Hf2V3Pt (R-3m), Pd substituting for Pt, 1 in 4 by HSE -> N(E) within ~0.4 eV of EF 0.592 states/eV per atom
Ti3CAsN (P-3m1) by rev-vdW-DF2 -> N(E) within ~0.4 eV of EF 0.394 states/eV per atom
Hf2TiGeO8 (P2), neutral vacant hafnium site (site 2 of 2), 36-atom cell by HSE -> computed largest energy gap near the Fermi level 2.156 eV, maximum spin magnetic moment on a single atom 1.204 Bohr magnetons
CaPtSi(010) (Pnma), 6.5 Å film by r²SCAN -> N(E) within ~0.2 eV of EF 0.425 states/eV per atom
Nb4GaGe(101) (P4/mcc), 6.0 Å film by HSE (remark: doubtful: it includes the strain energy of another functional's geometry) -> surface formation energy 2.3 J/m2
CaMgCu(10-10) (P-62m), 6.5 Å film by GGA-PBEsol -> surface formation energy 0.9 J/m2
In4N3P (P3m1) by r²SCAN -> length of lattice vector a 3.678 Å, cell length c 12.16 Å
nickel aluminum oxide (I41/amd), rhodium-for-nickel substitution, 1 in 4 by r²SCAN -> spin polarisation in the vicinity of the Fermi level -99.13 %, total spin moment ms of the cell 9 Bohr magnetons, maximum spin magnetic moment on a single atom 1.999 Bohr magnetons
K2NaIrH6(110) (Fm-3m), 8.5 Å film by MVS -> ionisation energy 4.6 eV
Cd3ZnSe2Te2 (Pm) by HSE -> computed largest energy gap near the Fermi level 1.348 eV, computed energy gap between occupied and unoccupied states 1.348 eV
dicalcium cuprate (Immm) by r²SCAN -> length of lattice vector a 3.248 Å, lattice parameter b 3.785 Å, cell length c 12.10 Å; vs experiment: a = 3.259, b = 3.779, c = 12.239 Å (diffraction, on the paper's own axes)
Co2PtNi2Al3 (Cmmm), neutral vacant cobalt site, 32-atom cell by GGA-PBEsol -> N(E) within ~0.4 eV of EF 0.793 states/eV per atom, spin polarisation in the vicinity of the Fermi level -5.49 %, total spin moment ms of the cell 1.407 Bohr magnetons, maximum spin magnetic moment on a single atom 0.483 Bohr magnetons
NiCu4 (I4/mmm), neutral antisite copper on the nickel sublattice, 25-atom cell by GGA-PBEsol -> N(E) within ~0.4 eV of EF 0.537 states/eV per atom
Sc4Rh2CoZn (R-3m), silver-for-rhodium substitution, 1 in 8 by HSE -> N(E) within ~0.4 eV of EF 0.403 states/eV per atom
Pt2AuTe3 (P-3m1) by GGA-PBEsol -> bulk modulus B0 80 GPa
SrAgAuSnS4 (C2) by HSE -> V/N 26 Å^3/atom